DFT results

formula & space group & system & theory & remark & result & measured \\
\hline
TaWV2Se8 & Imm2 & spins ferromagnetic & r²SCAN+D3(BJ) & - & electronic DOS in a window of about ±0.4 eV centered on the Fermi energy 0.336 states/eV per atom; spin polarisation in the vicinity of the Fermi level 0.83 %; largest local spin magnetic moment μ$_{spin}$ 1.122 μ_B & - \\
L12 NbRu3 & Pm-3m & - & PBEsol & - & atomic volume 14 A^3/atom & - \\
V2TaIr9 & P4/mmm & - & PBEsol & - & bulk modulus B 355 GPa & - \\
HfPt4Te10 & C2/m & at 3 GPa & LDA & - & electronic DOS in a window of about ±0.4 eV centered on the Fermi energy 0.386 states/eV per atom & - \\
Sr2CuPBi & P21/m & - & r²SCAN & - & density 5.315 g cm⁻³; avg. NN distance r$_{NN}$ 2.593 Å; cell length a 7.490 Å; unit-cell parameter b 4.348 Å; cell length c 9.672 Å; interaxial angle β in the conventional cell 108.2 degrees & - \\
RaSrCaFeS6 & F-43m & spins alternating (111) planes & PBEsol & - & electronic DOS in a window of about ±0.4 eV centered on the Fermi energy 0.789 states/eV per atom; largest local spin magnetic moment μ$_{spin}$ 1.972 μ_B; energy relative to the ferromagnetically initialized state 10.19 meV per Fe atom & - \\
tetragonal Au$_6$NiBi & P4/mmm, tetragonal & lattice parameters set to Pd$_6$NiBi values & HSE03 & - & electronic DOS in a window of about ±0.2 eV centered on the Fermi energy 0.264 states/eV per atom & - \\
triclinic LiBaBiICl$_5$ & P1, triclinic & - & SCAN & doubtful: it includes the strain energy of another functional's geometry & formation energy from the elements -1.8 eV/atom & - \\
tetragonal Ca$_2$MgPt$_4$Ge$_3$ & P-4m2, tetragonal & -2% isotropic strain within the (110) plane & TM & - & electronic DOS in a window of about ±0.2 eV centered on the Fermi energy 0.500 states/eV per atom & - \\
monoclinic C$_3$H$_6$S & P2$_1$/c, monoclinic & - & LDA & - & electron band mass 4.72 m₀ & - \\
monoclinic TaNb$_4$ & C2/m, monoclinic & - & MACE-MPA-0 (machine-learned potential) & - & Voigt–Reuss–Hill shear modulus 25.42 GPa; VRH-averaged elastic modulus E 72.66 GPa; Voigt-Reuss-Hill Poisson ratio ν$_{VRH}$ 0.429; polycrystalline longitudinal elastic wave velocity v$_l$ 4.526 km/s; transverse sound velocity v$_t$ of the polycrystalline aggregate 1.592 km/s; Debye temperature from elastic constants 204.4 K & Nb0.8Ta0.2 (alloy, Im-3m): Debye temperature = 257 K (calorimetric, low-temperature specific heat) \\
tetragonal Sn$_8$S$_3$Se$_4$Te & P4/mmm, tetragonal & - & PET-OMat-S (machine-learned potential) & - & atomic volume 27 A^3/atom & - \\
orthorhombic C$_6$H$_2$Br$_2$N$_2$O & P2$_1$2$_1$2$_1$, orthorhombic & P = 1 GPa & rev-vdW-DF2 & - & hole conductivity effective mass (directional harmonic mean) 6.241 m₀ & - \\
BaMgIn3 & I-4m2 & - & HSEsol & - & electronic DOS in a window of about ±0.2 eV centered on the Fermi energy 0.268 states/eV per atom & - \\
hexagonal Nb$_3$Ag$_2$ & P6$_3$/mmc, hexagonal & - & r²SCAN & - & electronic DOS in a window of about ±0.2 eV centered on the Fermi energy 0.803 states/eV per atom & - \\
Ca2Ni3P & R-3m & - & PET-OMat-S (machine-learned potential) & - & elastic constant C$_{44}$ 23.72 GPa; Voigt-Reuss-Hill Poisson ratio ν$_{VRH}$ 0.322; polycrystalline longitudinal elastic wave velocity v$_l$ 5.197 km/s; transverse sound velocity v$_t$ of the polycrystalline aggregate 2.663 km/s; Debye temperature from elastic constants 358.3 K & - \\
rhombohedral BiInF$_6$ & R-3, rhombohedral & - & LDA & - & bulk modulus B 64 GPa & - \\
tetragonal BaIrPb & P4/nmm, tetragonal & P = 6 GPa & r²SCAN & - & ΔV/V -10.94 % & - \\
orthorhombic TiIr$_2$B$_4$ & Immm, orthorhombic & - & revTPSS & - & calculated bandgap energy 0.0 eV & - \\
C2H6Hg & P21/c & - & rVV10 & - & atomic volume 11 A^3/atom & - \\
Ni4In3Sn2Sb & P3m1 & - & revTPSS & - & electronic DOS in a window of about ±0.2 eV centered on the Fermi energy 0.383 states/eV per atom & - \\
trigonal Ag$_8$Li & P-3m1, trigonal & - & SG4 & - & formation energy from the elements 0.0 eV/atom & - \\
monoclinic HfTiO$_4$ & Pm, monoclinic & - & r²SCAN & - & electron band mass 2.39 m₀ & - \\
tetragonal LiZn$_2$GaS$_4$ & I-42m, tetragonal & (100) plane strained biaxially by -2.4%, remaining dimensions unchanged & HSE06 & - & avg. NN distance r$_{NN}$ 2.285 Å; shortest S–neighbor distance in the first coordination shell 2.260 Å; d$_{max}$ from S to its first coordination shell 2.343 Å & - \\